{"compound": "Zr3Al3C5", "space_group": "P6_3/mmc", "method": "PBEsol", "D(E) averaged from about 0.4 eV below to about 0.4 eV above E_F [states/eV per atom]": 0.093}
{"compound": "W2Ta2GeSi7", "space_group": "Pm", "method": "LDA", "D(E) averaged from about 0.4 eV below to about 0.4 eV above E_F [states/eV per atom]": 0.248}
{"compound": "W3MoSi8", "space_group": "C2/m", "method": "PBEsol", "D(E) averaged from about 0.4 eV below to about 0.4 eV above E_F [states/eV per atom]": 0.125}
{"compound": "NiMn", "space_group": "Amm2", "system": "at 5 GPa", "method": "PBE", "D(E) averaged from about 0.4 eV below to about 0.4 eV above E_F [states/eV per atom]": 1.242, "maximum local spin moment [μB]": 1.899}
{"compound": "TaWMo2Se8", "space_group": "Pmm2", "system": "+3% biaxial strain in the (010) plane, other dimensions held", "method": "PBE", "remark": "doubtful", "D(E) averaged from about 0.4 eV below to about 0.4 eV above E_F [states/eV per atom]": 0.259}
{"compound": "HfTi3Si4", "space_group": "Pm", "system": "Pm order with 30% unlike pairs", "method": "PBE", "D(E) averaged from about 0.4 eV below to about 0.4 eV above E_F [states/eV per atom]": 0.402, "relative energy E_rel (reference: P21/m ordering) [meV per atom]": -3.802}
{"compound": "CrVAs2Cl2", "space_group": "P-6m2", "system": "-1% uniaxial strain along [11-20]", "method": "LDA", "remark": "doubtful", "D(E) averaged from about 0.4 eV below to about 0.4 eV above E_F [states/eV per atom]": 0.643}
{"compound": "VSn3S7Se", "space_group": "P3m1", "system": "-2% biaxial strain in the (0001) plane", "method": "rev-vdW-DF2", "D(E) averaged from about 0.4 eV below to about 0.4 eV above E_F [states/eV per atom]": 0.273, "DOS spin polarization near E_F [%]": 68.10, "maximum local spin moment [μB]": 1.162, "energy relative to the unstrained structure [meV per atom]": 7.465, "mean in-plane stress (negative in compression) [GPa]": -2.889}
{"compound": "PtNi4Si10", "space_group": "R-3m", "method": "LAK", "D(E) averaged from about 0.4 eV below to about 0.4 eV above E_F [states/eV per atom]": 0.255}
{"compound": "PtSSe", "space_group": "P-3m1", "system": "P-3m1 order with 12% unlike pairs", "method": "rev-vdW-DF2", "D(E) averaged from about 0.4 eV below to about 0.4 eV above E_F [states/eV per atom]": 0.203}
{"compound": "CuO", "system": "two-dimensional crystal, on the lattice of SnO", "method": "r2SCAN", "D(E) averaged from about 0.4 eV below to about 0.4 eV above E_F [states/eV per atom]": 0.444}
{"compound": "NbRuCo2", "space_group": "Pmm2", "system": "-0.5% uniaxial strain along [100]", "method": "PBE", "D(E) averaged from about 0.4 eV below to about 0.4 eV above E_F [states/eV per atom]": 1.141, "energy relative to the unstrained structure [meV per atom]": 0.196, "longitudinal stress in uniaxial tension (+) or compression (−) [GPa]": -0.922}
{"compound": "Ta7Co6", "space_group": "R-3m", "system": "+2.25% shear strain between [0001] and [11-20]", "method": "optB88-vdW", "D(E) averaged from about 0.4 eV below to about 0.4 eV above E_F [states/eV per atom]": 1.012}
{"compound": "TaMo7N8", "space_group": "P3m1", "method": "revPBE", "D(E) averaged from about 0.4 eV below to about 0.4 eV above E_F [states/eV per atom]": 0.445}
{"compound": "TiNiSi-type MnNiGe", "method": "optB88-vdW", "D(E) averaged from about 0.4 eV below to about 0.4 eV above E_F [states/eV per atom]": 0.527, "DOS spin polarization near E_F [%]": -37.50, "maximum local spin moment [μB]": 2.974}
{"compound": "Zr2SeTe3", "space_group": "P3m1", "system": "+1.2% uniaxial strain along [1-100]", "method": "LDA", "D(E) averaged from about 0.4 eV below to about 0.4 eV above E_F [states/eV per atom]": 0.430}
{"compound": "HfTi7Si8", "space_group": "Pm", "system": "-4.5% biaxial strain in the (001) plane, other dimensions held", "method": "PBE", "D(E) averaged from about 0.4 eV below to about 0.4 eV above E_F [states/eV per atom]": 0.355}
{"compound": "RuNiAl2", "space_group": "I4/mmm", "method": "PW91", "D(E) averaged from about 0.4 eV below to about 0.4 eV above E_F [states/eV per atom]": 0.376, "relative energy E_rel (reference: Cmmm ordering) [meV per atom]": 22.48}
{"compound": "SbAlPAs", "space_group": "P3m1", "method": "r2SCAN", "D(E) averaged from about 0.4 eV below to about 0.4 eV above E_F [states/eV per atom]": 0.306}
{"compound": "Co3Al", "space_group": "P-3m1", "method": "PBE", "D(E) averaged from about 0.4 eV below to about 0.4 eV above E_F [states/eV per atom]": 0.993, "maximum local spin moment [μB]": 1.744}
{"compound": "CsKOs4O12", "space_group": "I-4m2", "method": "PBE", "D(E) averaged from about 0.4 eV below to about 0.4 eV above E_F [states/eV per atom]": 0.532}
{"compound": "simple cubic Sb", "method": "LDA", "D(E) averaged from about 0.4 eV below to about 0.4 eV above E_F [states/eV per atom]": 0.492}
{"compound": "Sb8Se3Te", "space_group": "P3m1", "system": "-1.2% biaxial strain in the (0001) plane", "method": "PBE", "remark": "doubtful", "D(E) averaged from about 0.4 eV below to about 0.4 eV above E_F [states/eV per atom]": 0.446}
{"compound": "Ba2CaNb3O9", "space_group": "Cmmm", "system": "+2% uniaxial strain along [100], other dimensions held", "method": "PBEsol", "D(E) averaged from about 0.4 eV below to about 0.4 eV above E_F [states/eV per atom]": 0.243, "energy relative to the unstrained structure [meV per atom]": 4.866, "longitudinal stress in uniaxial tension (+) or compression (−) [GPa]": 5.781}
{"compound": "Pb2SnHgTe4", "space_group": "P4mm", "method": "BLYP", "remark": "doubtful", "D(E) averaged from about 0.4 eV below to about 0.4 eV above E_F [states/eV per atom]": 0.249}
{"compound": "TiTaNbRu3", "space_group": "Pmm2", "system": "at 4 GPa", "method": "r2SCAN", "D(E) averaged from about 0.4 eV below to about 0.4 eV above E_F [states/eV per atom]": 0.733}
{"compound": "Al3B5N8", "space_group": "P3m1", "system": "at 2 GPa", "method": "LDA", "D(E) averaged from about 0.4 eV below to about 0.4 eV above E_F [states/eV per atom]": 0.175}
{"compound": "L10 FePd", "system": "spins ferromagnetic", "method": "PBEsol", "D(E) averaged from about 0.4 eV below to about 0.4 eV above E_F [states/eV per atom]": 0.743, "DOS spin polarization near E_F [%]": -58.63, "maximum local spin moment [μB]": 2.890, "experiment": "FePd (P4/mmm): ordered moment 3.01 μB (for Fe, extrapolated from room temperature to 0 K, by neutron diffraction)"}
{"compound": "Ca3TiCAs2", "space_group": "P-6m2", "method": "PBEsol", "D(E) averaged from about 0.4 eV below to about 0.4 eV above E_F [states/eV per atom]": 0.629, "maximum local spin moment [μB]": 0.593}
{"compound": "HfMoTi2O8", "space_group": "P2", "method": "PBE", "D(E) averaged from about 0.4 eV below to about 0.4 eV above E_F [states/eV per atom]": 0.315, "maximum local spin moment [μB]": 0.841}
{"compound": "TaMoCN", "space_group": "P3m1", "method": "WC", "D(E) averaged from about 0.4 eV below to about 0.4 eV above E_F [states/eV per atom]": 0.316}
{"compound": "Ca3FeN3", "space_group": "P6_3/m", "method": "revPBE", "D(E) averaged from about 0.4 eV below to about 0.4 eV above E_F [states/eV per atom]": 0.285, "maximum local spin moment [μB]": 1.605}